* brannerite-type CdV2O6 in C2/m, +2% biaxial strain in the (010) plane: PET-OMat-S (machine-learned potential) strain energy 3.028 meV atom⁻¹, average in-plane stress (tensile positive) 1.627 GPa
* LiSrLaHf3O9 in #156: DFT (PBE) density ρ 7.175 g/cm^3, average distance from each atom to its closest neighbor 2.107 angstrom, lattice parameter a 5.804 angstrom, length of lattice vector c 7.243 angstrom, ⟨d⟩ from the Hf site to its 6 NNs 2.075 angstrom
* Y2MnFeO6 in #225: DFT (PBEsol) magnetic moment per atom 0.70 μ_B/atom
* SrSnO3 in #74, +2.4% axial strain in the [100] direction: rigid-ion Morse (force field) cell volume per atom 13.5 Å³ per atom; vs observed: unstrained SrSnO3 (Pnma): volume = 13.13 Å³/atom (diffraction)
* rutile NiF2 in P42/mnm: RPBE (remark: not the ground state) magnetic moment per atom 0.67 μ_B/atom
* nevskite (BiSe), ε_biax = +1% in the (0001) plane: DFT-LDA cell volume per atom 28.5 Å³ per atom; vs observed: unstrained BiSe (Fm-3m): volume = 26.87 Å³/atom (diffraction)
* corundum-type In2O3 in #167, +2.25% axial strain in the [11-20] direction: PET-OMat-S (machine-learned potential) cell volume per atom 13.4 Å³ per atom; vs observed: unstrained In2O3 (R-3c): volume = 12.61 Å³/atom (diffraction)
* InMn2AlSn2 in #99, nonmagnetic calculation: DFT (PBEsol) (remark: doubtful: it includes the strain energy of another functional's geometry) energy difference ΔE with respect to the ferromagnetically initialised state 282.3 meV per Mn atom
* ordered In0.5Ga0.5As in #156, -1.5% biaxial strain parallel to (0001), zero out-of-plane strain: DFT (PBEsol) strain energy 5.395 meV atom⁻¹, average in-plane stress (tensile positive) -2.307 GPa
* In2GaAsSb2 in C2: DFT (PBEsol) calculated VBM–CBM gap 0.00 eV
* ordered AlAs0.5Sb0.5 in #31, -1.5% axial strain in the [010] direction: DFT (PBE) m_h* (harmonic average over directions) 0.325 m_e
* TiBiFe2O6 in R3: r2SCAN meta-GGA magnetic moment per atom 0.00 μ_B/atom
* CsScPBr in #160: DFT (PBE) lowest q = 0 optical phonon frequency ν_opt (minus sign if imaginary) 54.88 cm⁻¹, mean high-frequency relative permittivity 6.153, long-wavelength refractive index n_∞ averaged over polarisation directions 2.480
* Co2Cu in I4/mmm: EAM (force field) (remark: without LO-TO splitting) top zone-centre optical mode 282 cm⁻¹
* cubic perovskite BaCrO3 in Pm-3m: DFT-LDA (remark: not the ground state) density of states N(E) averaged over approximately E_F ± 0.2 eV 0.785 states/eV per atom, electron spin polarization in an energy window around E_F 79.98 %, maximum local spin moment 1.539 Bohr magnetons, G_VRH 108.9 GPa, E_Hill 273.0 GPa, second-order elastic constant C11 271.8 GPa
* ZrSiO4 in Cmmm, on the lattice of TiSiO4: DFT (PBE) (remark: without LO-TO splitting) top zone-centre optical mode 959 cm⁻¹; vs observed: unstrained ZrSiO4 (zircon, tetragonal, I41/amd): highest zone-centre phonon = 1008 cm⁻¹ (Raman spectroscopy)
* cubic perovskite KTaO3, ε_biax = +1% in the (001) plane: DFT (PBE) strain energy 3.389 meV atom⁻¹, average in-plane stress (tensile positive) 4.375 GPa
* L10 CoPt in #123: CHGNet 0.3.0 (machine-learned potential) (remark: without LO-TO splitting) top zone-centre optical mode 146 cm⁻¹
* Hg2CuSn in #225: DFT (PBEsol) cell volume per atom 20.7 Å³ per atom
* Al2InGaO6 in #146: DFT (PBE) E_form -2.31 eV atom⁻¹
* Y3Sc2Ga3N8 in Cm, on the lattice of Y3Sc2In3N8: DFT (PBEsol) m_h* (harmonic average over directions) 0.509 m_e
* ordered InP0.25As0.75 in #25: DFT (PBE) (remark: without LO-TO splitting) top zone-centre optical mode 288 cm⁻¹
* Pd4GeSi3 in Pm: DFT-LDA (remark: doubtful: it includes the strain energy of another functional's geometry) E_form -0.56 eV atom⁻¹
* SnCdS2 in P4mm, at 1.5 GPa: rev-vdW-DF2 mean Fermi velocity ⟨v_F⟩ 3.889 10⁵ m/s